Q: What does MS1 give for Zn2Al2N2SO (space group Pm) (at the lattice parameters of Zn2Ga2N2SO)?
A: The mean electron effective mass is 0.26 electron masses.

Q: What does PBEsol give for lithium aluminum selenide (LiAlSe2) (space group I-42d) (uniaxial strain ∥ [100]: -0.8%)?
A: The mean electron effective mass is 0.39 electron masses.

Task: estimate the HSEsol result for Al2PoTe2 (space group Imm2).
Answer: mean electron effective mass 0.15 electron masses

Task: estimate the r²SCAN result for SnSi2O6 (space group C222) ((001) in-plane biaxial strain of -1.2%).
Answer: mean electron effective mass 0.62 electron masses

Task: estimate the N12 result for bismuth oxyselenide (Bi2O2Se) (space group I4/mmm).
Answer: mean electron effective mass 0.17 electron masses
In the lab, it shows an electron mass of 0.17 m_e (tetragonal anti-ThCr2Si2 type, single crystal, in the basal plane, Shubnikov-de Haas).

Q: What does PBEsol give for Pb5SnS3Te3 (space group P3m1) (remark: doubtful: the gap is so narrow that the bands may be inverted)?
A: The mean electron effective mass is 0.12 electron masses.

Q: What does PBEsol give for gallium nitride (GaN) (space group R3m)?
A: The mean electron effective mass is 0.16 electron masses.
As measured, GaN (wurtzite, P63mc) has an electron mass of 0.2 m_e (300 K).

Task: estimate the PBEsol result for CuAgCdSiSe2Te2 (space group C2) (on the lattice of CuAgZnSiSe2Te2) (remark: doubtful: the gap is so narrow that the bands may be inverted).
Answer: mean electron effective mass 0.06 electron masses

Task: estimate the PBEsol result for Sr2Ga2O5 (space group Immm).
Answer: mean electron effective mass 0.45 electron masses

Q: What does r²SCAN give for ordered AlAs0.875Sb0.125 (space group R3)?
A: The mean electron effective mass is 0.08 electron masses.

Task: estimate the SCAN result for CaTlInPbCl6 (space group R3).
Answer: mean electron effective mass 1.22 electron masses

Task: estimate the PBEsol result for KRhSe2 (space group R-3m) (uniaxial strain ∥ [0001]: -1%).
Answer: mean electron effective mass 0.28 electron masses

Q: What does r²SCAN give for Ca3YNP2 (space group Immm) (uniaxial strain ∥ [001]: -1.5%)?
A: The mean electron effective mass is 0.29 electron masses.

Q: What does HSE06 give for Be3Cd3SeTe5 (space group P3m1) (at the lattice parameters of Be3Zn3SeTe5)?
A: The mean electron effective mass is 0.24 electron masses.

Q: What does rVV10 give for C14H10Br2 (space group P2_1/c) (1.5 GPa) (remark: doubtful)?
A: The mean electron effective mass is 2.59 electron masses.

Q: What does PBEsol give for SrHOCl (space group P6_3mc)?
A: The mean electron effective mass is 0.40 electron masses.

Q: What does vdW-DF-C09 give for r-boron nitride (space group R3m) (applied [1-100]–[11-20] shear of +4.5%)?
A: The mean electron effective mass is 0.49 electron masses.

Task: estimate the HSE06 result for Lu2Cu2SrPbS6 (space group Amm2) (ε = +1.5% along [100], all other strain components zero) (remark: doubtful).
Answer: mean electron effective mass 0.62 electron masses

Task: estimate the r2SCAN+D3(BJ) result for Cd2SO4 (space group P2/c).
Answer: mean electron effective mass 0.37 electron masses

Q: What does r²SCAN give for K4NiP2 (space group R-3m) (remark: not the ground state)?
A: The mean electron effective mass is 1.27 electron masses.

Q: What does HSE06 give for ordered SrCd0.5Zn0.5OS (space group P3m1)?
A: The mean electron effective mass is 0.27 electron masses.

Q: What does HSE06 give for strontium orthovanadate (Sr3V2O8) (space group R-3m) ((0001) in-plane biaxial strain of +3%)?
A: The mean electron effective mass is 1.86 electron masses.

Q: What does rSCAN give for SnZrO3 (space group P4mm)?
A: The mean electron effective mass is 0.34 electron masses.

Task: estimate the PBEsol result for barium antimonate (BaSb2O6) (space group C2/c) (remark: doubtful: it relaxed to a cell whose proportions differ from the given one's by over 8%).
Answer: mean electron effective mass 0.42 electron masses